First-principles data

[PET-MAD-S 1.6 (machine-learned potential)] rocksalt ScN in No. 225, [001] axis strained by +1.5%, remaining dimensions unchanged (remark: without LO-TO splitting): highest Γ-point phonon frequency = 366 cm^-1; vs expt.: ScN (Fm-3m): highest zone-centre phonon = 340.7 cm⁻¹ (film, spectroscopic ellipsometry)
[SevenNet-0+D3(BJ) (machine-learned potential)] GaAl2Sb3 in No. 156 (remark: without LO-TO splitting): highest Γ-point phonon frequency = 291 cm^-1